Formula	Space group	System	Theory	Remark	Result	experiment
PdCd	Pnma	-	HSE06	-	average DOS within approximately ±0.2 eV of the Fermi level 0.340 states/eV per atom	-
Sc2N	P63mc	-	HSE06	-	average DOS within approximately ±0.2 eV of the Fermi level 0.521 states/eV per atom; G_H 61.39 GPa; polycrystalline Young's modulus (Hill) 155.5 GPa; C11 240.2 GPa; C12 81.01 GPa; C13 38.17 GPa	-
Pt₄GaSi	P4/mmm	-	WC	-	average DOS within approximately ±0.2 eV of the Fermi level 0.154 states/eV per atom	-
Ti5Ta	P-1	-	optB88-vdW	-	average DOS within approximately ±0.2 eV of the Fermi level 1.572 states/eV per atom	-
Sn2SiGe2	R3m	at 6 GPa	r2SCAN+SOC	-	average DOS within approximately ±0.2 eV of the Fermi level 0.104 states/eV per atom	-
TaIr3	P63/mmc	on the lattice of TaNi3	r2SCAN+rVV10	-	average DOS within approximately ±0.2 eV of the Fermi level 0.244 states/eV per atom	-
Sn₃SiGe₄	Amm2	+1% biaxial strain in the (100) plane	SCAN	-	average DOS within approximately ±0.2 eV of the Fermi level 0.068 states/eV per atom; strain energy 1.913 meV per atom; ⟨σ_∥⟩ (tension positive) 1.159 GPa	-
Ti₃HfCN₃	I4mm	-	AM05	-	average DOS within approximately ±0.2 eV of the Fermi level 0.354 states/eV per atom	-
La₂PdZnAs₂O₂	P4̄m2	+2.4% biaxial strain in the (110) plane	LDA	-	average DOS within approximately ±0.2 eV of the Fermi level 0.476 states/eV per atom	-
WMoPt₂	P4/mmm	-	LDA	-	average DOS within approximately ±0.2 eV of the Fermi level 0.840 states/eV per atom; mean Fermi velocity ⟨v_F⟩ 4.262 10⁵ m/s	-
NiSi2	I4/mcm	on the lattice of NiAl2	PBEsol	-	average DOS within approximately ±0.2 eV of the Fermi level 0.437 states/eV per atom; ħω_p (directional average) 5.591 eV; free-carrier plasma energy in the ab plane 5.885 eV; direction-averaged resistivity scaling figure of merit (ρ_0λ) 10.28 10⁻¹⁶ Ω m²; ab-plane ρ × λ 9.411 10⁻¹⁶ Ω m²	unstrained NiSi2 (Fm-3m): plasma energy = 4.6 eV
In2NAs	P-4m2	-	HSE06	-	average DOS within approximately ±0.2 eV of the Fermi level 0.078 states/eV per atom	-
CaAu₂In₂	I4/mmm	-	AM05	-	average DOS within approximately ±0.2 eV of the Fermi level 0.495 states/eV per atom	-
BaAu₂	P6/mmm	on the lattice of BaCu2	r²SCAN	-	average DOS within approximately ±0.2 eV of the Fermi level 0.415 states/eV per atom; mean Fermi velocity ⟨v_F⟩ 6.160 10⁵ m/s	-
HfTa₂C₂	Immm	-	PBEsol	-	average DOS within approximately ±0.2 eV of the Fermi level 0.297 states/eV per atom; G_H 144.6 GPa; polycrystalline Young's modulus (Hill) 358.6 GPa; Hill-averaged Poisson ratio 0.240; v_L (polycrystal) 5.508 km s⁻¹; polycrystalline transverse sound velocity 3.222 km s⁻¹	-
TiMn₂	I4/mmm	-	SCAN	-	average DOS within approximately ±0.2 eV of the Fermi level 0.646 states/eV per atom; mean Fermi velocity ⟨v_F⟩ 3.006 10⁵ m/s	-
LuCoIrGe₂	I4̄m2	-1.5% biaxial strain in the (001) plane	r²SCAN	-	average DOS within approximately ±0.2 eV of the Fermi level 0.345 states/eV per atom; strain energy 6.527 meV per atom; ⟨σ_∥⟩ (tension positive) -4.379 GPa	-
MnAlH6	R-3	-	r²SCAN	doubtful: it relaxed to a cell whose proportions differ from the given one's by over 8%	average DOS within approximately ±0.2 eV of the Fermi level 0.080 states/eV per atom; electron spin polarization in an energy window around E_F 100 %; G_H 28.22 GPa; polycrystalline Young's modulus (Hill) 58.38 GPa; C11 51.35 GPa; C12 -15.37 GPa	-
MgTi₂Rh	P4mm	at 6 GPa	revTPSS	-	average DOS within approximately ±0.2 eV of the Fermi level 0.447 states/eV per atom; mean Fermi velocity ⟨v_F⟩ 3.622 10⁵ m/s	-
SnMoTe₄	P6̄m2	-	LDA	-	average DOS within approximately ±0.2 eV of the Fermi level 0.374 states/eV per atom	-
Hf₂Mo	I4/mmm	on the lattice of Nb2Mo	PBEsol	-	average DOS within approximately ±0.2 eV of the Fermi level 1.328 states/eV per atom; mean Fermi velocity ⟨v_F⟩ 3.773 10⁵ m/s; ħω_p (directional average) 6.092 eV; free-carrier plasma energy in the ab plane 6.558 eV; ω_p ∥ c 5.034 eV; direction-averaged resistivity scaling figure of merit (ρ_0λ) 6.120 10⁻¹⁶ Ω m²	-
Y₄AsBiSb₂	Cmmm	-	PBEsol	-	average DOS within approximately ±0.2 eV of the Fermi level 0.160 states/eV per atom	-
MgNiCuZn	F4̄3m	at 5 GPa	TM	-	average DOS within approximately ±0.2 eV of the Fermi level 0.403 states/eV per atom; mean Fermi velocity ⟨v_F⟩ 7.961 10⁵ m/s	-
Li₂Hg₂PSb	R3m	-1.5% uniaxial strain along [1-100]	PBEsol	-	average DOS within approximately ±0.2 eV of the Fermi level 0.099 states/eV per atom; strain energy 0.800 meV per atom; uniaxial stress (tension positive) -0.798 GPa	-
HfNb₂CN₂	I4mm	-	optB88-vdW	-	average DOS within approximately ±0.2 eV of the Fermi level 0.313 states/eV per atom	-
In₃Ga	Pm3̄m	on the lattice of In3Sn	PBEsol	doubtful	average DOS within approximately ±0.2 eV of the Fermi level 0.556 states/eV per atom; mean Fermi velocity ⟨v_F⟩ 9.744 10⁵ m/s	-
Fe3Ge	Pm-3m	-	HSE06	-	average DOS within approximately ±0.2 eV of the Fermi level 0.301 states/eV per atom; electron spin polarization in an energy window around E_F -19.17 %; largest local spin magnetic moment μ_spin 3.018 Bohr magnetons	ordered moment = 2.2 μB (for Fe, by magnetisation measurements)
Sc₄C₂SbAs	P6̄m2	-	HSE06	-	average DOS within approximately ±0.2 eV of the Fermi level 0.228 states/eV per atom	-
Ga₂NP	R3m	+2% uniaxial strain along [1-100]	WC	-	average DOS within approximately ±0.2 eV of the Fermi level 0.073 states/eV per atom	-
LaAg₅	F4̄3m	-	PBEsol+D3	-	average DOS within approximately ±0.2 eV of the Fermi level 0.513 states/eV per atom	-
Ba2RhPd	R3m	-	SCAN+rVV10	-	average DOS within approximately ±0.2 eV of the Fermi level 0.526 states/eV per atom; mean Fermi velocity ⟨v_F⟩ 3.169 10⁵ m/s	-
NiCo2Sn2	P-6m2	-	PBEsol+SOC	not the ground state	average DOS within approximately ±0.2 eV of the Fermi level 0.847 states/eV per atom; largest local spin magnetic moment μ_spin 1.052 Bohr magnetons; maximum on-site orbital magnetic moment (absolute value) 0.054 Bohr magnetons	-